Comparing methods with experiment: Poisson's ratio

rock-salt ZrN
- calculated, DFT-PBE: 0.251
- calculated, DFT-PBEsol: 0.252
- calculated, DFT-HSE06: 0.251
- lab: 0.25
- lab: 0.26
- lab: 0.22 (sound velocity)

cubic RbMnF3
- calculated, PET-OMat-S (machine-learned potential): 0.291
- calculated, DFT-r2SCAN: 0.292
- calculated, DFT-PBEsol: 0.307
- lab: 0.283 (perovskite (cubic), 295 K, Hill average from single-crystal constants, ultrasonic pulse)
- lab: 0.284 (cubic perovskite, 300 K, Hill average of measured single-crystal elastic constants, ultrasonic pulse)

LaSi3N5 (P212121)
- calculated, DFT-r2SCAN: 0.26
- lab: 0.238 (ceramic)

zinc-blende ZnS (F-43m)
- calculated, DFT-PBEsol: 0.31
- calculated, PBE0: 0.3
- calculated, DFT-HSE06: 0.298
- lab: 0.28 (Cleartran grade)